Experimentally, GeTe (R3m) has a formation enthalpy of -33.5 kJ/mol, or -0.174 eV/atom. We ran DFT (PBEsol) on GeTe (P-6m2) and found that its enthalpy of formation is 0.06 eV/atom.
When rhombohedral Sb2SSeTe (No. 160) is calculated with GLLB-SC, the average electron effective mass is 0.32 mₑ.
When hexagonal WSSe (No. 187) ((0001) in-plane biaxial strain of +1.5%) is calculated with PET-OMat-S+D3(BJ) (machine-learned potential), the volume is 19.2 Å3/atom.
Measurements on unstrained AlSb (F-43m) find a volume of 28.86 Å³/atom (diffraction). When AlSb (F-43m) (-1.2% biaxial strain in the (111) plane) is calculated with PET-OMAD-S (machine-learned potential), the volume is 28.6 Å3/atom.
When an ultrathin sheet of tungsten diselenide (+1% in-plane biaxial strain) is calculated with Stillinger-Weber (force field), the elastic strain energy is 2.966 meV atom⁻¹ and the average in-plane stress σ2D (+ tensile, − compressive) is 1.493 N/m.
We ran DFT (PBEsol) on tetragonal hafnium dioxide (8 GPa) (remark: doubtful) and found that its ⟨dNN⟩ is 2.074 Å.
When monoclinic ScSbSTe2 (No. 6) is calculated with MACE-MPA-0 (machine-learned potential), the lowest optical phonon frequency at Γ (imaginary shown as negative) is 46.16 cm⁻¹.
We ran vdW-DF2 on rhombohedral RuFe (No. 166) (remark: not the ground state; doubtful: it includes the strain energy of another functional's geometry) and found that its relative energy vs. the Cmmm polymorph is -10.46 meV atom⁻¹.
Measurements on MnO (Fm-3m) find a volume of 10.99 Å³/atom (diffraction). When rhombohedral manganese monoxide (No. 166) is calculated with rigid-ion Morse (force field) (remark: doubtful), the volume is 10.9 Å3/atom.
When rhombohedral HfWCSi (No. 160) (under uniaxial strain of +1% in the [1-100] direction) is calculated with WC, the density of states within about 0.2 eV of the Fermi energy is 0.367 states/eV per atom and the average vF is 3.865 10⁵ m/s.
When cubic Co3Au (No. 221) (under uniaxial strain of +1.5% in the [111] direction) is calculated with EAM (force field), the volume is 12.7 Å3/atom.
We ran r2SCAN+rVV10 on orthorhombic Ti3Mo5N8 (No. 25) (under uniaxial strain of -1.5% in the [001] direction) and found that its density of states within about 0.4 eV of the Fermi energy is 0.300 states/eV per atom.
We ran GFN1-xTB (tight binding) on anatase titania and found that its relative energy vs. the Pnma polymorph is -56.21 meV atom⁻¹.
When tetragonal Pb2WMoO8 (No. 82) is calculated with PET-OMat-S (machine-learned potential), the volume is 15.6 Å3/atom.
Experimentally, GaInO3 (P63/mmc) has a volume of 11.42 Å³/atom (diffraction). We ran MACE-MPA-0 (machine-learned potential) on rhombohedral GaInO3 (No. 167) and found that its volume is 11.2 Å3/atom.
When SrSnO3 (Pm-3m) (on the lattice of SrTiO3) is calculated with rigid-ion Morse (force field) (remark: without LO-TO splitting), the highest-frequency Γ mode without LO–TO splitting is 883 cm⁻¹.